Calculated properties

BaSrCa4SeTe5 in Cm, 1 + 1 superlattice by PET-OMAD-S+D3(BJ) (machine-learned potential) => VRH shear modulus G 25.17 GPa, polycrystalline Young's modulus (Hill) 62.91 GPa, max. Γ phonon freq. (computed cell) 212.4 cm^-1, Hill-averaged Poisson ratio 0.250, vL (polycrystal) 3.922 km/s, polycrystalline transverse sound velocity 2.265 km/s
rock-salt ScN in Fm-3m by PET-OMat-S (machine-learned potential) => VRH shear modulus G 152.5 GPa, polycrystalline Young's modulus (Hill) 363.3 GPa, C11 379.3 GPa, C12 104.4 GPa, C44 163.5 GPa, Hill-averaged Poisson ratio 0.191
HfTiFe₄Al₂ in P4/mmm, m/n superlattice, m = 1, n = 1 by PET-OMat-S (machine-learned potential) => VRH shear modulus G 92.78 GPa, polycrystalline Young's modulus (Hill) 233.4 GPa, Hill-averaged Poisson ratio 0.258, vL (polycrystal) 5.940 km/s, polycrystalline transverse sound velocity 3.392 km/s, Debye temperature derived from elastic moduli 477.7 K
Fe₂NiGa in F4̄3m by PET-OMat-S (machine-learned potential) => VRH shear modulus G 74.26 GPa, polycrystalline Young's modulus (Hill) 193.8 GPa, C11 208.3 GPa, C12 143.8 GPa, C44 128.3 GPa, Hill-averaged Poisson ratio 0.305
VAu2 in Immm by SevenNet-l3i5 (machine-learned potential) (remark: doubtful: it relaxed to a cell whose proportions differ from the given one's by over 8%) => VRH shear modulus G 26.25 GPa, polycrystalline Young's modulus (Hill) 74.17 GPa, max. Γ phonon freq. (computed cell) 179.4 cm^-1, Hill-averaged Poisson ratio 0.413
Zn₂C in Fm3̄m by GGA-PBEsol => VRH shear modulus G 82.63 GPa, polycrystalline Young's modulus (Hill) 209.0 GPa, C11 310.6 GPa, C12 66.73 GPa, C44 63.40 GPa, Hill-averaged Poisson ratio 0.265
ZrMnZn3Hg in R3m by SevenNet-l3i5 (machine-learned potential) => VRH shear modulus G 31.33 GPa, polycrystalline Young's modulus (Hill) 83.97 GPa, C11 143.8 GPa, C12 78.62 GPa, C13 63.42 GPa, C33 105.8 GPa
InAl₂NAs₂ in P3m1 by PET-MAD-S 1.6 (machine-learned potential) => VRH shear modulus G 41.81 GPa, polycrystalline Young's modulus (Hill) 107.2 GPa, C11 146.9 GPa, C12 50.07 GPa, C13 43.71 GPa, C33 168.9 GPa
Co4Ag2AlSn in P4/mmm, 1 + 1 superlattice by LDA (remark: doubtful) => VRH shear modulus G 46.56 GPa, polycrystalline Young's modulus (Hill) 128.8 GPa, C11 318.0 GPa, C12 70.22 GPa, C13 183.6 GPa, C33 179.8 GPa
ScGaGeTe in P2/m, m/n superlattice, m = 1, n = 1 by PET-OMat-S (machine-learned potential) => VRH shear modulus G 18.10 GPa, polycrystalline Young's modulus (Hill) 48.72 GPa, Hill-averaged Poisson ratio 0.346, vL (polycrystal) 3.731 km/s, polycrystalline transverse sound velocity 1.811 km/s, Debye temperature derived from elastic moduli 210.9 K
Mo₂C in P3̄m1 by MACE-MPA-0 (machine-learned potential) => VRH shear modulus G 108.0 GPa, polycrystalline Young's modulus (Hill) 286.6 GPa, C11 396.5 GPa, C12 155.3 GPa, C13 233.1 GPa, C33 491.4 GPa; vs experiment: Mo2C (Pbcn): shear modulus = 139 GPa (ultrasonic pulse-echo); Mo2C (phase not stated): Young's modulus = 533 GPa (ceramic, 298 K)
LuScMn₂Ru₂Si₂Ge₂ in P2, m/n superlattice, m = 2, n = 2 by MACE-MPA-0 (machine-learned potential) => VRH shear modulus G 54.29 GPa, polycrystalline Young's modulus (Hill) 143.7 GPa, Hill-averaged Poisson ratio 0.324, vL (polycrystal) 5.268 km/s, polycrystalline transverse sound velocity 2.689 km/s, Debye temperature derived from elastic moduli 354.4 K
SiGeSe2S2 in P1, 1 + 1 superlattice by PET-MAD-S 1.6+D3(BJ) (machine-learned potential) => VRH shear modulus G 9.90 GPa, polycrystalline Young's modulus (Hill) 24.89 GPa, max. Γ phonon freq. (computed cell) 529.8 cm^-1, Hill-averaged Poisson ratio 0.257
ZnCdAs4 in F222, 1 + 1 superlattice by PET-MAD-S 1.6+D3(BJ) (machine-learned potential) => VRH shear modulus G 25.94 GPa, polycrystalline Young's modulus (Hill) 65.97 GPa, max. Γ phonon freq. (computed cell) 261.1 cm^-1, Hill-averaged Poisson ratio 0.272, vL (polycrystal) 3.778 km/s, polycrystalline transverse sound velocity 2.116 km/s
Nb2Ti2MoWCo2 in Pma2, 2 + 2 superlattice by PET-OMat-S (machine-learned potential) => VRH shear modulus G 53.03 GPa, polycrystalline Young's modulus (Hill) 144.9 GPa, Hill-averaged Poisson ratio 0.366, vL (polycrystal) 5.209 km/s, polycrystalline transverse sound velocity 2.394 km/s, Debye temperature derived from elastic moduli 323.9 K
Y₄CdAuZn₂ in Pmm2, m/n superlattice, m = 1, n = 1 by MACE-MPA-0 (machine-learned potential) => VRH shear modulus G 30.10 GPa, polycrystalline Young's modulus (Hill) 77.51 GPa, max. Γ phonon freq. (computed cell) 146.1 cm^-1, Hill-averaged Poisson ratio 0.287, vL (polycrystal) 3.827 km/s, polycrystalline transverse sound velocity 2.090 km/s